At the r2SCAN+rVV10 level, monoclinic ordered MnTe0.375Se0.625 [Cm, monoclinic] (on the lattice of Zn8Te3Se5) shows a magnetic moment of 2.44 μB/atom.

At the PBEsol level, tetragonal Ti3Cr2C2N3 [I4mm, tetragonal] shows a magnetic moment of 0.33 μB/atom.

At the PBEsol level, SrCaRh2O6 [C2/m] shows a magnetic moment of 0.14 μB/atom.

At the r2SCAN level, trigonal Eu2MnH6 [P-3m1, trigonal] (on the lattice of Eu2MgH6) shows a magnetic moment of 2.07 μB/atom.

According to HSE06, Mn2FeNi3 [P4/mmm] has a magnetic moment of 2.05 μB/atom.

According to TM, Fe3Pt5CoNi [Pm] has a magnetic moment of 1.37 μB/atom.

According to PBEsol, tetragonal Hf2Ir2Co2InSn [P-4m2, tetragonal] has a magnetic moment of 0.29 μB/atom.

At the PBEsol level, Mn4CoAl5 [P4/mmm] shows a magnetic moment of 0.89 μB/atom.

When LaFeO3 (orthorhombic perovskite, Pnma) is measured, the saturation moment per atom is 0.0088 μB (single crystal, in a saturating field, weak ferromagnetic moment of canted antiferromagnet). At the HSE12s level, rhombohedral LaFeO3 (lanthanum ferrite) [R-3c, rhombohedral] (spins up-down-up-down) shows a magnetic moment of 0.00 μB/atom.

At the LDA level, RbCuFeTe2 [I-4m2] (remark: not the ground state) shows a magnetic moment of 0.74 μB/atom.

According to r2SCAN-L, tetragonal WMn2Ni [P4/mmm, tetragonal] has a magnetic moment of 0.50 μB/atom.

At the HSE06 level, CrSe [Cmcm] shows a magnetic moment of 2.00 μB/atom.

According to vdW-DF2, hexagonal YNi3B2 [P6/mmm, hexagonal] (on the lattice of YRh3B2) has a magnetic moment of 0.00 μB/atom.

At the r2SCAN level, trigonal CrVZrN3 [P3m1, trigonal] (+1.5% biaxial strain in the (0001) plane) shows a magnetic moment of 0.74 μB/atom.

At the r2SCAN level, tetragonal Tl2TiFCl4 [P4/mmm, tetragonal] shows a magnetic moment of 0.12 μB/atom.

At the HSE06 level, Ag2V2TiSe6 [P-31m] shows a magnetic moment of 0.37 μB/atom.

At the r2SCAN level, tetragonal MgFe2B2 [I4/mmm, tetragonal] shows a magnetic moment of 0.00 μB/atom.

According to r2SCAN, Fe2Co2Al3Si [P4/mmm] (+1% uniaxial strain along [001]) has a magnetic moment of 0.20 μB/atom.

According to r2SCAN, Co4IrNiAl6 [P4mm] (remark: doubtful) has a magnetic moment of 0.10 μB/atom.

According to PBEsol, tetragonal V5Ru4Co [P4/mmm, tetragonal] (-2.25% biaxial strain in the (001) plane) has a magnetic moment of 0.22 μB/atom.

According to r2SCAN, monoclinic MnCo4Pd [P2/m, monoclinic] has a magnetic moment of 1.91 μB/atom.

According to HSE12s, monoclinic SiMnSe4 [C2/m, monoclinic] (+0.5% biaxial strain in the (100) plane) has a magnetic moment of 0.50 μB/atom.

At the LDA level, TiCo5 [F-43m] (+0.75% biaxial strain in the (001) plane) shows a magnetic moment of 0.96 μB/atom.

According to PBEsol, tetragonal ordered MnNi2Si0.5Ge0.5 [P4/mmm, tetragonal] has a magnetic moment of 0.92 μB/atom.

At the LDA level, tetragonal U2Rh2Sn [P4/mbm, tetragonal] (+4.5% biaxial strain in the (001) plane) shows a magnetic moment of 0.44 μB/atom.

According to PBEsol, orthorhombic Fe2MnNi5 [Pmmm, orthorhombic] has a magnetic moment of 1.43 μB/atom.

According to N12, tetragonal SrLaFe2O5 [P4/mmm, tetragonal] has a magnetic moment of 0.67 μB/atom.

In experiments on unstrained NiTiO3 (R-3), the saturation moment per atom is 0.446 μB (in a saturating field, 1.5 K, pulsed-field magnetisation). According to HSE06, ilmenite nickel titanate (+2% uniaxial strain along [0001]) has a magnetic moment of 0.40 μB/atom.

At the PBEsol level, YTi4Mn5 [P4/mmm] shows a magnetic moment of 0.46 μB/atom.

At the r2SCAN level, cubic LaNi7O12 [Im-3, cubic] (at 6 GPa) shows a magnetic moment of 0.35 μB/atom.

According to r2SCAN, tetragonal V2Mn3Al [P4/mmm, tetragonal] (remark: doubtful) has a magnetic moment of 0.73 μB/atom.

According to PBEsol, cubic TiRuFeAl [F-43m, cubic] has a magnetic moment of 0.19 μB/atom.